Within PBE0, BiScS3 (P21/m) is found to have a theoretical direct gap Eg,dir of 2.953 eV.

Tl2CdF4 (I4/mmm) was studied in r2SCAN meta-GGA, where its me* equals 0.55 m₀.

Within PET-OMat-S (machine-learned potential), Ca2ZnCd3Ga2Al2 (C2) is found to have a formation energy per atom of -0.25 eV/atom.

ZnAg3Zr4Bi4 (I4mm) (on the lattice of Mg3ZnZr4Bi4) was studied in BEEF-vdW, where its N(E) within ~0.4 eV of EF equals 0.852 states/eV per atom.

Within SevenNet-0 (machine-learned potential), Ni4Cu3 (R3) is found to have a C44 of 52.16 GPa, a Poisson's ratio (Voigt–Reuss–Hill average) of 0.358, a polycrystalline longitudinal elastic wave velocity vl of 5.403 km/s, a transverse acoustic velocity vT in polycrystalline form of 2.539 km/s and a Debye temperature derived from elastic moduli of 380.5 K.

Zr4Pt2CN (P-3m1) was studied in r2SCAN meta-GGA, where its D_calc equals 10.06 g/cm³, its mean nearest-neighbour distance equals 2.440 Å, its a equals 3.336 Å, its c equals 13.38 Å and its ⟨d⟩ from the Pt site to its 12 NNs equals 3.070 Å.

MgGeN2 (R3m) (ε_[0001] = +0.5%, uniaxial) was studied in GGA-PBEsol (remark: without LO-TO splitting), where its highest phonon wavenumber at q = 0 (without LO–TO splitting) equals 819 1/cm.

Within HISS, Co2NbSi2 (Fmmm) is found to have a theoretical band gap Eg of 0.00 eV.

Within GGA-PBEsol, CaSnF6 (P312) (16 GPa) is found to have a volume of 11.9 Å^3/atom.

Within PBEsol+D3(BJ), Cd4SSeTe2 (P3m1) is found to have a K0 of 57 GPa.

ZrNbFe2 (P4/mmm) was studied in HSE06 hybrid DFT (remark: doubtful), where its lowest optical phonon frequency at Γ (imaginary shown as negative) equals -101.4 1/cm.

In5GaN6 (P2/m) was studied in GGA-PBEsol, where its lowest optical phonon frequency at Γ (imaginary shown as negative) equals -28.25 1/cm.

Within r2SCAN+rVV10, SrPbCd2O2S2 (P3m1) (remark: doubtful) is found to have a direction-averaged hole mass mh (harmonic mean) of 3.901 m₀.

Within OFR2, CoAuIn (Imma) is found to have a volume of 17.8 Å^3/atom.

Within SCAN, La2InGa3Al4 (Amm2) (ε_[001] = +1.6%, uniaxial) is found to have a N(E) within ~0.2 eV of EF of 0.483 states/eV per atom.

MgGe2Zn2O5 (R3m) was studied in r2SCAN meta-GGA (remark: without LO-TO splitting), where its highest phonon wavenumber at q = 0 (without LO–TO splitting) equals 637 1/cm.

Within r2SCAN meta-GGA, Sr2PtZnN (P4/mmm) is found to have a volume of 22.6 Å^3/atom.

Within DFT-LDA, ScPdSi (P63/mmc) is found to have a theoretical band gap Eg of 0.00 eV. Experiment gives ScPdSi (Pnma) a band gap of 0 eV (a metal, no gap).

Within HLE17, CaIrO3-type MgGeO3 (ε_[010] = +1.5%, uniaxial) is found to have a theoretical direct gap Eg,dir of 3.230 eV. Experiment gives unstrained MgGeO3 (Pbca) an optical gap of 5.68 eV (polycrystal, 295 K, diffuse reflectance).

Sc2HfIr2 (P-3m1) (ε_[11-20] = +2.25%, uniaxial) was studied in rev-vdW-DF2, where its N(E) within ~0.2 eV of EF equals 0.598 states/eV per atom.

Within MACE-MPA-0 (machine-learned potential), HfNbSi2C4 (P3m1) is found to have a modulus of rigidity (Hill average) of 42.58 GPa, a Young's modulus E in the Hill approximation of 117.0 GPa, a C11 of 240.0 GPa, a C12 of 106.1 GPa, a C13 of 101.8 GPa and a C33 of 295.2 GPa.

Within HSE06 hybrid DFT, TiRuO3 (R-3) is found to have a theoretical direct gap Eg,dir of 1.908 eV.

Hg5S3Te2 (I-4m2) was studied in GGA-PBEsol, where its lowest optical phonon frequency at Γ (imaginary shown as negative) equals 11.33 1/cm.

Zn3PI3 (Pm) (ε_[100] = -1.2%, uniaxial) was studied in GGA-PBEsol, where its static k value equals 9.3.